DFT-HSE06 predicts that Nb20WO53 (#83) has a calculated smallest direct gap of 2.47 eV.
the study of a defect (r2SCAN, against HSE06's band edges, with one trapped carrier's self-interaction removed) predicts that interstitial K in ZrMo2O8 (Pmn21) has a formation energy of the defect with the Fermi level at mid-gap, under growth conditions that favour it of -0.64 eV and a mid-gap formation enthalpy ΔHf of the K interstitial (Δμ_K = 0 relative to the element) of -4.17 eV.
r2SCAN+rVV10 gives GeSi3C4 (#186) a calculated energy band gap of 2.66 eV.
r2SCAN+rVV10 gives Ta4Nb3Te14 (#12) a bulk modulus K of 41 GPa.
DFT-HSE06 predicts that Mg7Zn5O12 (#123) has a HSE06 Fermi surface complexity factor for electrons of 1, a HSE06 conduction-band effective mass in the light-mass direction of 0.30 m0, a me* (HSE06, heaviest direction) of 0.33 m0, a smallest HSE06 direct gap between the first and second conduction bands near the band edge of 1.67 eV, an assured n-type complexity factor calculated with the HSE06 hybrid functional of 1 and an assured m*_DOS,e (HSE06) of 0.31 m0.
HSE06+D3 gives NaLi2AlS3 (#62) an atomic volume of 19.3 Å³ per atom.
rev-vdW-DF2 predicts that (NF4)(AsF6) (#85) has a theoretical density of 2.87 g/cm3.
DFT-r2SCAN gives NiAs-type cobalt arsenide a shear modulus of elasticity of 85 GPa and an elastic modulus of 214 GPa.
DFT-r2SCAN gives the (210) surface plane of Fe3CoB8 (#6) a surface energy σ of 2.20 J m-2.
DFT-r2SCAN predicts that the (010) surface of LiTa4B5 (Cmcm) has a work function Φ of 4.00 eV.
DFT-r2SCAN predicts that the (110) surface plane of MgRh2Ga (#123) has a surface energy σ of 1.82 J m-2.
DFT-r2SCAN predicts that the (111) surface plane of strontium nitrate (#205) has a VBM depth below vacuum of 7.96 eV.
r2SCAN+rVV10 gives the point defect Vac_S (q = 0) in LiSrCdAsS (#164) a change in net spin moment caused by a single vacancy of 0.00 μB.
DFT-HSE06 gives ZnSiN2 (I-42d) a calculated energy band gap of 4.59 eV.
DFT-HSE06 gives NaYTe2 (#166) a calculated energy band gap of 1.84 eV.
r2SCAN+rVV10 gives Cs2PdO2 (#139) an atomic volume of 26.6 Å³ per atom.
DFT-HSE06 predicts that lanthanum lutetium oxide (#148) has an E_f of -3.55 eV atom⁻¹.
DFT-r2SCAN gives GaTiV2N2 (P63/mmc) a bulk modulus K of 189 GPa.
r2SCAN+rVV10 predicts that the (001) surface plane of Hg11Te13 (#111) (remark: perhaps lowered by a distortion) has a surface energy σ of 0.09 J m-2.
DFT-r2SCAN gives the (010) surface plane of NiIrAs2Se2 (#7) a surface energy σ of 0.76 J m-2.
HSE06+D3 gives Be2AuAlTe4 (I-42m) an atomic volume of 24.8 Å³ per atom.
HSE06+D3 gives magnesium thiogallate (#166) an atomic volume of 20.0 Å³ per atom. Experimentally, MgGa2S4 (C2/c) has a volume of 20.81 Å³/atom (diffraction).
DFT-r2SCAN gives BiAsO4 (C2/c) a bulk modulus K of 143 GPa.
DFT-r2SCAN predicts that strontia (#164) has an E_f of -2.96 eV atom⁻¹. Experimentally, SrO (Fm-3m) has a formation enthalpy of -592 kJ/mol (298 K, Kubaschewski thermochemical tables).